DFT results

Within revPBE, a freestanding sheet of PtSnSe4 (+2% biaxial strain in its plane) is found to have a theoretical min. direct gap of 1.350 eV.

Within AM05, TiO2 [Fm-3m, cubic] (on the lattice of ZrO2) is found to have a theoretical min. direct gap of 1.436 eV. Measurements on unstrained TiO2 (anatase, I41/amd) find a smallest direct gap of 3.5 eV.

Within DFT (PBEsol), orthorhombic BaCl2 (+1.5% biaxial strain in the (100) plane) is found to have a theoretical min. direct gap of 4.960 eV.

CdSbAlS4 [I-4, tetragonal] was studied in DFT (PBE), where its theoretical min. direct gap equals 1.513 eV.

Within HSE06@PBE, ordered Mg0.5Cd0.5S [R3m, rhombohedral] (-3% biaxial strain in the (10-10) plane) is found to have a theoretical min. direct gap of 2.842 eV.

Ge8SSe4Te3 [Pm] (+3% uniaxial strain along [010]) was studied in HSE06@PBE, where its theoretical min. direct gap equals 0.885 eV.

Within DFT (PBEsol), LiPSe2 [Cc, monoclinic] (+1.6% biaxial strain in the (100) plane) is found to have a theoretical min. direct gap of 0.777 eV.

Within TPSS, a freestanding sheet of Hf3Se5S is found to have a theoretical min. direct gap of 1.591 eV.

In8Se5S3 [P3m1] was studied in HSE06@PBE, where its theoretical min. direct gap equals 1.188 eV.

ordered Ge0.375Si0.625 [P3m1, trigonal] (-3% biaxial strain in the (0001) plane, other dimensions held) was studied in GFN1-xTB (tight binding) (remark: doubtful: the gap is so narrow that the bands may be crossed or inverted), where its theoretical min. direct gap equals 0.590 eV.

Within WC, antifluorite K2Se [Fm-3m, cubic] (on the lattice of K2S) is found to have a theoretical min. direct gap of 2.643 eV.

HgCs2O2 [I4/mmm, tetragonal] (+1% biaxial strain in the (001) plane) was studied in DFT (PBEsol), where its theoretical min. direct gap equals 2.137 eV.

ordered Mg0.5Zn0.5O [Pmn21, orthorhombic] was studied in HSE06@PBE, where its theoretical min. direct gap equals 3.653 eV. Measurements on Mg0.5Zn0.5O (alloy, P63mc) find a band gap of 4.5 eV (film).

MgF2 [P-3m1, trigonal] was studied in WC, where its theoretical min. direct gap equals 6.770 eV. As measured, MgF2 (P42/mnm) has a band gap of 12.2 eV.

Within HSE06@PBE, BAl3As4 [Amm2, orthorhombic] is found to have a theoretical min. direct gap of 1.146 eV.

Within HSE06@PBE, SnSi4C5 [P3m1] (at 6 GPa) is found to have a theoretical min. direct gap of 3.183 eV.